{"compound": "Ac3LuO6", "space_group": "Cm, No. 8", "method": "DFT-HSE06", "remark": "doubtful", "direction-averaged hole mass mh (harmonic mean) [m_0]": 2.208}
{"compound": "AuSn2In", "space_group": "I4/mmm, No. 139", "method": "AM05", "DOS near EF (about ±0.2 eV) [states/eV per atom]": 0.396}
{"compound": "ordered SrGaAlTe2.5S1.5", "space_group": "P1, No. 1", "method": "DFT-PBEsol", "heat of formation [eV/atom]": -0.95}
{"compound": "Ga3AlN4", "space_group": "I-42m", "system": "-4.5% uniaxial strain along [001]", "method": "DFT-r2SCAN", "computed minimum direct band gap [eV]": 2.744, "observed": "Ga3AlN4 (alloy, P63mc): band gap = 3.95 eV (film, 106 nm, 300 K, spectroscopic ellipsometry)"}
{"compound": "half-Heusler ScPdBi", "space_group": "F-43m, No. 216", "method": "DFT-r2SCAN", "remark": "without LO-TO splitting", "highest optical phonon frequency at Γ [1/cm]": 192}
{"compound": "MgAg2Al2", "space_group": "C2/m", "system": "+3.6% biaxial strain in the (001) plane", "method": "DFT (LDA)", "cell volume per atom [Å³ per atom]": 17.0}
{"compound": "ordered In0.5Ga0.5Bi", "space_group": "I-42d, No. 122", "method": "GAM", "cell volume per atom [Å³ per atom]": 40.1}
{"compound": "Cs3TlCl4", "space_group": "I4/mmm, No. 139", "method": "DFT-r2SCAN", "direction-averaged hole mass mh (harmonic mean) [m_0]": 0.929, "maximum zone-centre vibrational frequency of the computational cell [1/cm]": 127.0}